Computed values

1. MgZn<sub>2</sub>O<sub>3</sub> (Cm): GGA-PBE theoretical density 4.561 g cm⁻³, average distance from each atom to its closest neighbor 1.995 Å, length of lattice vector a 17.08 Å, b 3.298 Å, c 5.250 Å, conventional unit cell angle β 90.00 degrees
2. CaSrSn<sub>2</sub>O<sub>6</sub> (P4/mmm), pressure: 3 GPa: GGA-PBEsol (remark: doubtful) harmonic average of the effective mass of holes over crystal directions 1.022 m₀
3. AgCu<sub>3</sub>Ru<sub>2</sub>S<sub>6</sub> (C2/m): PET-OMAD-S (machine-learned potential) (remark: without LO-TO splitting) highest Γ-point phonon frequency 422 cm⁻¹
4. IrCuGe<sub>2</sub> (Pnnm): PET-OMat-S (machine-learned potential) ΔE<sub>f</sub> -0.15 eV/atom
5. V<sub>2</sub>Se<sub>5</sub> (Pmmn): LAK density of states within about 0.4 eV of the Fermi energy 0.503 states/eV per atom, spin polarisation of the electronic states near the Fermi level 53.56 %, largest local magnetic moment (spin contribution) 1.339 Bohr magnetons
6. TaVMo<sub>2</sub>O<sub>11</sub> (R3m): PBE+D3(BJ) conduction-band effective mass 0.82 m₀
7. HfTiCo3GeSi3 (Pm), +6.75% shear strain between [010] and [001]: MACE-MPA-0 (machine-learned potential) (remark: doubtful: it relaxed to a cell whose proportions differ from the given one's by over 8%) strain energy 13.03 meV per atom, σ<sub>shear</sub> 4.479 GPa
8. Ba<sub>2</sub>SnTiO<sub>6</sub> (P4/mmm), +1% biaxial strain parallel to (110): PET-OMat-S (machine-learned potential) volume per atom 14.1 Å³ per atom
9. ZrRuB (P-62m): GGA-PBEsol ΔE<sub>f</sub> -0.72 eV/atom
10. Ga<sub>3</sub>N<sub>2</sub>As (Imm2), under +4.5% shear between [100] and [010]: GGA-PBE calculated energy band gap 0.00 eV
11. cubic SnTe: GGA-PBEsol (remark: without LO-TO splitting) highest Γ-point phonon frequency 30 cm⁻¹; vs lab value: zone-centre TO phonon 3.2 meV (rock salt, 4 K)
12. Ta<sub>2</sub>Si<sub>3</sub>C<sub>5</sub> (P3m1), under uniaxial strain of -0.75% in the [0001] direction: MACE-MPA-0 (machine-learned potential) volume per atom 11.9 Å³ per atom
13. Ni<sub>2</sub>GaSb (Pmn2<sub>1</sub>): r²SCAN density of states within about 0.2 eV of the Fermi energy 0.290 states/eV per atom
14. Ni2Ge (P63/mmc): LAK density of states within about 0.2 eV of the Fermi energy 0.565 states/eV per atom
15. Sb<sub>2</sub>GeO<sub>5</sub> (Imm2): PBE+D3(BJ) volume per atom 15.9 Å³ per atom
16. AgFeVO<sub>4</sub> (Imma): r²SCAN largest local magnetic moment (spin contribution) 3.650 Bohr magnetons
17. TiSiC<sub>2</sub> (R3m), under uniaxial strain of +0.8% in the [0001] direction: GGA-PBEsol (remark: doubtful) harmonic average of the effective mass of holes over crystal directions 1.370 m₀
18. MoN (P6<sub>3</sub>/mmc), -1% biaxial strain parallel to (0001): GGA-PBEsol calculated energy band gap 0.00 eV; vs lab value: unstrained MoN (hexagonal, ordered, P63mc): band gap 0 eV (a metal, no gap)
19. VCr2AlO6 (R3): r²SCAN+rVV10 (remark: not the ground state) magnetic moment per atom 0.80 Bohr magnetons per atom
20. cubic SrNbO<sub>3</sub>, +1.5% biaxial strain parallel to (110): PET-OMat-S (machine-learned potential) volume per atom 13.9 Å³ per atom; vs lab value: unstrained SrNbO3 (Pnma): volume 13.07 Å³/atom (diffraction)
21. B2 ScAg (Pm-3m): rev-vdW-DF2 volume per atom 19.9 Å³ per atom; vs lab value: volume 19.86 Å³/atom (diffraction)
22. PbI<sub>2</sub>, sheet: PBE+D3 ionisation energy 6.37 eV
23. AlMoGeN (P-6m2), pressure: 1.5 GPa: GGA-PBEsol calculated energy band gap 0.00 eV
24. BAs (P3m1): rev-vdW-DF2 calculated energy band gap 0.53 eV; vs lab value: BAs (F-43m): band gap 1.8 eV (approximate value)
25. MoO3-II (P21/m): rev-vdW-DF2 minimum distance from Mo to any other atom 1.684 Å
26. PtPdAuCd (P2/m): GGA-PBEsol length of lattice vector a 4.842 Å, b 2.888 Å, c 4.890 Å, theoretical density 15.67 g cm⁻³, average distance from each atom to its closest neighbor 2.819 Å, conventional unit cell angle β 108.8 degrees
27. Ru<sub>2</sub>Al<sub>9</sub> (P2<sub>1</sub>/c), pressure: 6 GPa: PET-OMat-S (machine-learned potential) volume per atom 15.6 Å³ per atom
28. Sn3SiGe4 (P3m1), -0.5% biaxial strain in the (11-20) plane: GGA-PBE lowest zone-center optical phonon frequency (negative if imaginary) 29.65 cm⁻¹
29. CdSnN<sub>2</sub> (R3m): rev-vdW-DF2 density of states within about 0.2 eV of the Fermi energy 0.173 states/eV per atom, Fermi-surface average of v<sub>F</sub> 1.915 10⁵ m/s
30. CrSb (F-43m), pressure: 10 GPa: r²SCAN calculated energy band gap 0.00 eV; vs lab value: CrSb (P63/mmc) at ambient pressure: band gap 0 eV (metallic, no gap)
31. PbSbAsO<sub>6</sub> (P312), -1% biaxial strain parallel to (0001): GGA-PBE (remark: without LO-TO splitting) highest Γ-point phonon frequency 660 cm⁻¹
32. β-Si<sub>3</sub>N<sub>4</sub> (P6<sub>3</sub>/m): GGA-PBE volume per atom 10.6 Å³ per atom; vs lab value: volume 10.39 Å³/atom (150 K, diffraction)